PBEsol gives a P-on-Se substitution in ordered Mg<sub>0.5</sub>Zn<sub>0.5</sub>Se in R-3m, No. 166 (1/26 substitution) a substitution energy of 1.99 eV.
PBEsol gives Ru1 Se2 in Pa-3, No. 205 a mean atomic volume of 17.3 Å³ per atom. Experiment gives it a volume of 17.42 Å³/atom (diffraction).
PBE+D3(BJ) predicts that a sheet of Ni1 Se5 Ta2 in Cmcm, No. 63 (1-layer) has a density of states within about 0.2 eV of the Fermi energy of 0.211 states/eV per atom.
PBE predicts that zinc-blende CdSe in F-43m has an incompressibility of 45 GPa. In experiments on CdSe (P63mc), the bulk modulus is 53 GPa.